HfSnS4 (P-3m1, #164), point defect As_S (next to 3 Hf), substitution level 1/16; PBE+D3(BJ) (remark: doubtful); total spin moment per cell 0.444 μ_B; largest atomic spin magnetic moment 0.074 μ_B
GeSb2Te4 (R3m), neutral Ge vacancy, 28-atom cell, from the pure elements; rev-vdW-DF2; E_form 1.04 eV
2H-MoTe2, freestanding sheet, thickness of 2 layers; PBEsol; E_vac − E_CBM 3.93 eV; vs measured: MoTe2 (P63/mmc): electron affinity = 4.14 eV (film, 5.6 nm, UPS valence edge combined with the Tauc gap)
Ge (P43212), (001) surface, 5.4 Å film, hydrogen-capped; HSE06; ionisation energy 5.57 eV